We ran r2SCAN+U on CaV₂O₄ (P2/c) and found that its mean atomic volume is 12.0 Å³ per atom. Experimentally, CaV2O4 (Pnma) has a volume of 10.54 Å³/atom (diffraction).